DFT results

Formula  Symmetry  System  Functional  Remark  Result  expt.
CoNi$_2$Cu  P4/mmm, tetragonal  -  GGA-PBEsol  -  average DOS within approximately ±0.4 eV of the Fermi level 0.984 states/eV per atom; spin polarization near the Fermi level -54.18 %; max. atomic spin moment m$_s$ 1.692 μB  -
MoRu$_2$IrAl$_2$  I4mm, tetragonal  -  LDA  -  average DOS within approximately ±0.4 eV of the Fermi level 0.484 states/eV per atom  -
TiSe$_2$  Fd$\bar{3}$m, cubic  on the lattice of TiS2  LDA  -  average DOS within approximately ±0.4 eV of the Fermi level 0.328 states/eV per atom  -
Ga$_7$NP$_3$Bi$_3$  R3m, rhombohedral  -  optB88-vdW  -  average DOS within approximately ±0.4 eV of the Fermi level 0.199 states/eV per atom  -
Mn$_3$PtP  P$\bar{4}$m2, tetragonal  -  PBEsol+SOC  -  average DOS within approximately ±0.4 eV of the Fermi level 0.820 states/eV per atom; max. atomic spin moment m$_s$ 2.959 μB; max. abs. orbital moment on a single atom 0.019 μB  -
SrCaN$_2$H  P$\bar{1}$, triclinic  -  r2SCAN+SOC  -  average DOS within approximately ±0.4 eV of the Fermi level 0.355 states/eV per atom  -
SrCaNb$_2$B$_8$  Immm, orthorhombic  -  GGA-PBEsol  -  average DOS within approximately ±0.4 eV of the Fermi level 0.279 states/eV per atom; G$_{Hill}$ 179.4 GPa; Hill Young's modulus E$_H$ 408.0 GPa; ν$_H$ 0.137; v$_L$ (polycrystal) 9.051 km/s; transverse wave speed c$_T$ in a polycrystalline solid 5.869 km/s  -
Ag$_2$LiSb  P6$_3$/mmc, hexagonal  -  mBEEF  -  average DOS within approximately ±0.4 eV of the Fermi level 0.101 states/eV per atom  -
Ta$_2$Sn$_2$S$_7$Se  P3m1, trigonal  -0.75% uniaxial strain along [11-20]  HSE06+D3(BJ)  -  average DOS within approximately ±0.4 eV of the Fermi level 0.233 states/eV per atom; strain energy E$_s$ 0.468 meV atom⁻¹; longitudinal stress in uniaxial tension (+) or compression (−) -1.103 GPa  -
Hf$_6$MoWCo$_4$  I4/mmm, tetragonal  -  vdW-DF-C09  -  average DOS within approximately ±0.4 eV of the Fermi level 0.862 states/eV per atom  -
Zr$_8$Pt$_2$AgAu  I4/mmm, tetragonal  -  GGA-PBEsol  -  average DOS within approximately ±0.4 eV of the Fermi level 0.652 states/eV per atom; G$_{Hill}$ 52.10 GPa; Hill Young's modulus E$_H$ 138.7 GPa; maximum zone-centre phonon frequency ω$_{max}$ of the modelled cell 230.9 1/cm; mixing enthalpy with respect to P4/mmm Zr$_4$PtAg and P4/mmm Zr$_4$PtAu -1.195 meV atom⁻¹; ν$_H$ 0.331  -
monoclinic wolframite-type CuWO$_4$  -  -  vdW-DF-cx  not the ground state; doubtful: the run may have ended in a false, metastable or unconverged electronic or spin state  average DOS within approximately ±0.4 eV of the Fermi level 0.446 states/eV per atom; max. atomic spin moment m$_s$ 0.000 μB  CuWO4 (P-1): ordered moment = 0.67 μB (for Cu)
TaNbPt$_2$Au$_8$  C2/m, monoclinic  -  rev-vdW-DF2  -  average DOS within approximately ±0.4 eV of the Fermi level 0.704 states/eV per atom  -
orthorhombic PtGe  -  -  r²SCAN  -  average DOS within approximately ±0.4 eV of the Fermi level 0.257 states/eV per atom  -
Pd4Pt4Ag  I4/mmm  -  GGA-PBEsol  -  average DOS within approximately ±0.4 eV of the Fermi level 1.438 states/eV per atom; G$_{Hill}$ 72.25 GPa; Hill Young's modulus E$_H$ 196.1 GPa; C11 324.9 GPa; C12 155.4 GPa; C13 201.2 GPa  -
WS$_3$  P6/mmm, hexagonal  -  LDA  -  average DOS within approximately ±0.4 eV of the Fermi level 0.520 states/eV per atom; maximum zone-centre phonon frequency ω$_{max}$ of the modelled cell 488.3 1/cm  -
Ta$_2$NbV$_3$Mn$_6$  Cmmm, orthorhombic  +1% biaxial strain in the (010) plane  HSE  -  average DOS within approximately ±0.4 eV of the Fermi level 0.206 states/eV per atom; strain energy E$_s$ 3.571 meV atom⁻¹; ⟨σ$_∥$⟩ (tension positive) 4.478 GPa  -
LaGd$_2$Pb$_9$  P$\bar{3}$m1, trigonal  -  HSE  -  average DOS within approximately ±0.4 eV of the Fermi level 0.544 states/eV per atom; spin polarization near the Fermi level 3.71 %; max. atomic spin moment m$_s$ 7.222 μB; mixing enthalpy with respect to Pm$\bar{3}$m GdPb$_3$ and Pm$\bar{3}$m LaPb$_3$ -0.680 meV atom⁻¹  -
Sr2Au4ZnAgAl4  C2/m  -  GGA-PBEsol  -  average DOS within approximately ±0.4 eV of the Fermi level 0.340 states/eV per atom  -
In$_4$SiGeS$_2$Te$_4$  Amm2, orthorhombic  at 0.5 GPa  r²SCAN  doubtful: this method may have relaxed the cell to another structure than the given one  average DOS within approximately ±0.4 eV of the Fermi level 0.396 states/eV per atom  -
Hg3Cu  Pm-3m  -  WC  -  average DOS within approximately ±0.4 eV of the Fermi level 0.366 states/eV per atom  -
Pd8Ag  I4/mmm  -  HSE  -  average DOS within approximately ±0.4 eV of the Fermi level 1.034 states/eV per atom  -
Ba$_3$CaP$_4$As$_4$  Cm, monoclinic  -  HSE  -  average DOS within approximately ±0.4 eV of the Fermi level 0.142 states/eV per atom  -
Cr$_3$PdN  Pm$\bar{3}$m, cubic  -  LDA  -  average DOS within approximately ±0.4 eV of the Fermi level 1.279 states/eV per atom  -
Y$_6$BiO$_{12}$  R$\bar{3}$, rhombohedral  -  r²SCAN  -  average DOS within approximately ±0.4 eV of the Fermi level 0.577 states/eV per atom  -
Ti3GaN  Pm-3m  -  GGA-PBEsol  -  average DOS within approximately ±0.4 eV of the Fermi level 1.044 states/eV per atom; maximum zone-centre phonon frequency ω$_{max}$ of the modelled cell 670.1 1/cm  -
Zr$_8$Fe$_3$Ni  P422, tetragonal  -  mBEEF  -  average DOS within approximately ±0.4 eV of the Fermi level 0.959 states/eV per atom  -
LaPtInGa$_2$  F222, orthorhombic  -  HSE  -  average DOS within approximately ±0.4 eV of the Fermi level 0.380 states/eV per atom  -
Ru  -  -  HSE  -  average DOS within approximately ±0.4 eV of the Fermi level 0.603 states/eV per atom  -
Y$_6$AlCr$_2$N$_3$  C2/m, monoclinic  -  HSE  not the ground state  average DOS within approximately ±0.4 eV of the Fermi level 0.456 states/eV per atom; spin polarization near the Fermi level 3.15 %; max. atomic spin moment m$_s$ 4.418 μB; mixing enthalpy with respect to R$\bar{3}$m Y$_2$CrN and R$\bar{3}$m Y$_2$AlN -2.142 meV atom⁻¹  -
LaHgHfSb$_3$  P2$_1$/m, monoclinic  -  r²SCAN  -  average DOS within approximately ±0.4 eV of the Fermi level 0.338 states/eV per atom  -
GaSnSe  C2/m, monoclinic  -  LDA  -  average DOS within approximately ±0.4 eV of the Fermi level 0.289 states/eV per atom  -